Computed values

Formula; Space group; Case; Method; Calculated band gap Eg [eV]; lab value
rhombohedral Lu4Sn3GeO14; R-3m, #166; -; HSE06; 4.52; -
monoclinic RbCdIrCl6; C2, #5; -; LDA; 2.09; -
Au4CuGa; -; (010) film, about 11 Å thick ({001} on the underlying tetragonal axes), with Pt for the outermost Au; r2SCAN; 0.00; -
Y5SiSe5; C2/m; -; r2SCAN; 0.00; -
hexagonal Sc3Pd2Zn3(10-10) slab; P-62m, #189; 17.9-Å-thick slab; HSE06; 0.00; -
RuIrCu; -; (101)-cut slab, approximately 10 Å thick, with Rh on the outermost Cu sites; HISS; 0.00; -
orthorhombic BaCaCdAs2; Cmc2_1, #36; -; HISS; 1.59; -
orthorhombic ZrVCo; Imma, #74; -; MS2; 0.00; -
monoclinic Ir3Rh3Al8; Pm, #6; -; BEEF-vdW; 0.00; -
trigonal PoBiBr; P3m1, #156; two-dimensional (2D) nanosheet, layer count 2; HSE06+D3(BJ); 0.86; -
tetragonal Na2AgPO4; I-42m, #121; -; HSEsol; 3.26; -
LaYAgCu; -; (110)-cut slab, approximately 8 Å thick, with Zn on the outermost Ag sites; HSE12s; 0.00; -
Zr2In; C2/m; -; HSE03; 0.00; -
triclinic BaSr2CrF8(110) slab; P-1, #2; 10.6-Å-thick slab; r2SCAN+rVV10; 2.63; -
SrIn8; I4/mmm; (100) surface, 14.7 Å film; r2SCAN+D4; 0.00; -
monoclinic Sb2Se2Te; Cm, #8; -; HSEsol; 0.64; -
hexagonal Zr3IrRh2Zn3(10-10) slab; P-62m, #189; 12.6-Å-thick slab; HSE06; 0.00; -
MoTe2; P-6m2; sheet, 1 layer; HISS+SOC; 1.23; MoTe2 (1H hexagonal monolayer, P63/mmc): band gap = 1.9 eV (monolayer, film, 9 K, scanning tunneling spectroscopy)
orthorhombic ordered Ga0.2Al0.8N(001) slab; Immm, #71; 14.4-Å-thick slab; HISS; 2.93; -
rhombohedral RbLi2YCl6(11-20) slab; R-3, #148; 13.0-Å-thick slab; rev-vdW-DF2; 4.52; -
monoclinic InGa2Al2BAs6; Cm, #8; -; r2SCAN; 0.35; -
monoclinic Mg2CdZnSe4; Cm, #8; -; HSE06; 2.59; -
cubic HfPdAgIn(110) slab; F-43m, #216; 7.0-Å-thick slab; HSE06; 0.00; -
tetragonal HfZrBi; I4mm, #107; -; PBEsol; 0.00; -